Calculations on HgPNI2 (Amm2) with rev-vdW-DF2 yield a V/N of 32 Å^3/atom.

Calculations on a 2D sheet of InGaSe2 with SevenNet-l3i5 (machine-learned potential) yield an E_f of -0.5 eV atom⁻¹.

Calculations on CaGe2 (calcium digermanide) (P6/mmm) with DFT-LDA yield a V/N of 22 Å^3/atom.

Calculations on Ge2ZrSiO6 (P4/mmm) with DFT-LDA yield a V/N of 11 Å^3/atom.

Calculations on Al4As3Sb (Pmm2) (-1.6% biaxial strain in the (100) plane) with PET-MAD-S 1.6 (machine-learned potential) (remark: without LO-TO splitting) yield an ω_max(Γ) of 381 cm^-1.

Calculations on PtCu3Al (R3m) with GGA-PBE yield a D(E) averaged from about 0.2 eV below to about 0.2 eV above EF of 0.383 states/eV per atom, an intraband plasma frequency ωp (isotropic average) of 6.542 eV, a free-carrier plasma energy in the ab plane of 7.072 eV, an unscreened plasma frequency along c of 5.325 eV, an orientation-averaged ρλ product of 8.892 10⁻¹⁶ Ω m² and a resistivity–mean free path product in the basal plane of 7.459 10⁻¹⁶ Ω m².

With PET-OMat-S (machine-learned potential), we obtain for Mg2ZnAs2 (I4/mmm) an elastic stiffness c11 of 75.82 GPa, an elastic stiffness c12 of 38.40 GPa, an elastic stiffness c13 of 12.64 GPa, an elastic stiffness c33 of 119.2 GPa and an elastic stiffness c44 of -76.34 GPa.

With HSE06@PBE, we obtain for RbKS3 (Cmc21) (+1.5% uniaxial strain along [001]) a calculated Eg of 2.4 eV.

With SevenNet-l3i5 (machine-learned potential), we obtain for Sc2CaZrO6 (R3) a bulk modulus K of 148 GPa.

Calculations on Fe2CoPd (Cmmm) with GGA-PBEsol yield a distance from Fe to its farthest first-shell neighbor of 2.763 angstrom.

Calculations on Sc2CO (R-3m) (+0.8% biaxial strain in the (0001) plane) with GGA-PBEsol yield a V/N of 12 Å^3/atom.

With rev-vdW-DF2, we obtain for MoO3 (molybdic anhydride) (Cmcm) (+1.2% uniaxial strain along [001]) a distance from Mo to its farthest first-shell neighbor of 1.679 angstrom and an average lateral strain of -0.593 %.

Calculations on Nb4VC5 (R-3m) (at 6 GPa) with PBE+SOC yield a D(E) averaged from about 0.2 eV below to about 0.2 eV above EF of 0.416 states/eV per atom.

With PET-OMat-S (machine-learned potential), we obtain for Bi (P4/nmm) a V/N of 35 Å^3/atom. In experiments on Bi (R-3m), the volume is 35.38 Å³/atom (diffraction).

Calculations on Zr3NiSi4 (Pm) with PET-OMat-S (machine-learned potential) (remark: without LO-TO splitting) yield an ω_max(Γ) of 405 cm^-1.

With GGA-PBE, we obtain for WNbCo6 (P-6m2) an E_f of -0.1 eV atom⁻¹.

Calculations on CrCo3Si4 (R3) with PET-OMat-S (machine-learned potential) yield an E_f of -0.5 eV atom⁻¹.

With GGA-PBE, we obtain for CdMn5Se6 (C2/m) (remark: not the ground state) a V/N of 20 Å^3/atom.

Calculations on Sc2InAlO6 (P-6m2) with SevenNet-l3i5+D3(BJ) (machine-learned potential) yield an elastic stiffness c44 of 79.44 GPa, a Poisson's ratio from the Hill-averaged bulk and shear moduli of 0.335, an aggregate compressional wave velocity VP of 7.531 km/s, a polycrystalline shear wave velocity of 3.753 km/s and a Debye temperature from elastic constants of 550.5 K.

With GW (G0W0@PBE), we obtain for α-mercury(II) sulfide a calculated Eg of 1.7 eV. When HgS (P3221) is measured, the band gap is 2.1 eV (red form).

With rigid-ion Morse (force field), we obtain for ZrO2 (Pca21) (+1% biaxial strain in the (100) plane) a V/N of 12 Å^3/atom. When unstrained ZrO2 (Pca21) is measured, the volume is 11.28 Å³/atom (diffraction).

Calculations on NbW2MoSi8 (Cmmm) with GGA-PBEsol yield an E_f of -0.5 eV atom⁻¹.

With GGA-PBEsol, we obtain for MgSiSb2 (P4/mmm) a density ρ of 5.575 g cm⁻³ and an average Mg-site bond length (8 nearest neighbors) of 3.120 angstrom.

Calculations on TiWC (P3m1) with GGA-PBE yield a V/N of 13 Å^3/atom.